Calculated properties

In4AuIrLi (P4/mmm); GGA-PBE; net spin moment: 0.00 Bohr magnetons per atom
HB4O5F3 (P1); HSE; calculated VBM–CBM gap: 9.60 eV
Al2TiSi (I-4m2); r²SCAN; E_f: -0.42 eV per atom
SnMgK2Se4 (I-42m); r2SCAN+rVV10; E_f: -1.18 eV per atom
Sn3PdBa (I4mm); r2SCAN with spin-orbit coupling; average spin splitting at the Fermi level (r2SCAN): 59 meV
RbCsCl2 (Fm-3m); r2SCAN with spin-orbit coupling; r2SCAN VBM valley splitting: 0.000 meV
Si3H2S (P21/m); HSE06+D3; calculated VBM–CBM gap: 1.73 eV
Mn8Al3B6 (Cmmm); r²SCAN; E_f: -0.39 eV per atom
Mg2Ba (Fd-3m); r2SCAN+rVV10; net spin moment: 0.00 Bohr magnetons per atom
sanbornite (barium disilicate); an optimally tuned hybrid (PBE-based); tuned percentage of short-range HF exchange: 34.9 %; spread of the WF selected for tuning: 1.31 Å²
AgLiTe (Pnma); HSE; calculated VBM–CBM gap: 1.35 eV
KBiS2 (C2/c); G0W0 with spin-orbit coupling; calculated VBM–CBM gap: 2.15 eV; vs observed: KBiS2 (R-3m): optical gap = 1.55 eV (at room temperature, by diffuse reflectance, on a powder)